We ran rev-vdW-DF2 on GeScSbTe4 (space group No. 8) and found that its average volume per atom is 30.6 Å^3/atom.
When Sr3Sc2O7 (space group I4/mmm) is calculated with r²SCAN, the average volume per atom is 14.6 Å^3/atom.
We ran SevenNet-0 (machine-learned potential) on Au6InSb (space group No. 139) and found that its average volume per atom is 20.2 Å^3/atom.
We ran PBEsol on CaNi2GeSi (space group No. 129) and found that its average volume per atom is 15.3 Å^3/atom.
When ZrNiGa (space group No. 194) is calculated with r²SCAN, the average volume per atom is 15.9 Å^3/atom.
We ran PBEsol on Ba3SSe2 (space group No. 164) and found that its average volume per atom is 34.1 Å^3/atom.
We ran PBEsol on Pb3MgSnSe5 (space group No. 166) (R-3m-type order, 33% pairs of dissimilar atoms) and found that its average volume per atom is 26.4 Å^3/atom.
We ran B1WC on PbS (lead sulfide) (space group No. 38) and found that its average volume per atom is 28.7 Å^3/atom. In the lab, PbS (Fm-3m) shows a volume of 25.91 Å³/atom (150 K, diffraction).
We ran SevenNet-0 (machine-learned potential) on Ga3Sc5N7P (space group No. 156) and found that its average volume per atom is 14.4 Å^3/atom.
When CdCr2VO6 (space group No. 146) (R3-type order, 12% pairs of dissimilar atoms) is calculated with PET-OMat-S (machine-learned potential), the average volume per atom is 11.1 Å^3/atom.
When Ta3Ir4Ag (space group No. 123) is calculated with r²SCAN, the average volume per atom is 16.1 Å^3/atom.
We ran r²SCAN on Zr3NbAl2C2 (space group No. 164) (P-3m1-type order, 0% pairs of dissimilar atoms) and found that its average volume per atom is 16.6 Å^3/atom.
We ran r2SCAN+rVV10 on Zr3GeP (space group No. 63) and found that its average volume per atom is 19.9 Å^3/atom.
We ran r²SCAN on BaGa2GeO6 (space group R3) (R3 order with 67% unlike pairs) and found that its average volume per atom is 14.0 Å^3/atom.
We ran PET-OMat-S (machine-learned potential) on HfTi5C4 (space group P3m1) (at 4 GPa) and found that its average volume per atom is 12.5 Å^3/atom.
When Cs2TeCl4I2 (space group No. 87) is calculated with PET-OMat-S (machine-learned potential), the average volume per atom is 41.8 Å^3/atom.
When Hf2ZrFe4Ge4 (space group No. 71) is calculated with r²SCAN (remark: doubtful), the average volume per atom is 15.5 Å^3/atom.
We ran r²SCAN on CoNiV2Sb4 (space group No. 164) and found that its average volume per atom is 18.2 Å^3/atom.
We ran r2SCAN+SOC on Y8C2BiP3 (space group No. 38) and found that its average volume per atom is 23.4 Å^3/atom.
When SrAuGa (space group Pnma) is calculated with PBEsol, the average volume per atom is 23.0 Å^3/atom.
When Ru4CoPt3Al8 (space group No. 139) is calculated with r²SCAN, the average volume per atom is 13.3 Å^3/atom.
We ran r2SCAN+SOC on Y8C2BiPb3 (space group No. 38) and found that its average volume per atom is 26.5 Å^3/atom.
We ran PET-MAD-S 1.6 (machine-learned potential) on TiRuSi (space group No. 62) (ε_[010] = +1%, uniaxial) and found that its average volume per atom is 14.4 Å^3/atom. As measured, unstrained TiRuSi (Ima2) has a volume of 14.16 Å³/atom (diffraction).
We ran HSE06 on HfZr2CoNi2Al3 (space group No. 38) and found that its average volume per atom is 15.6 Å^3/atom.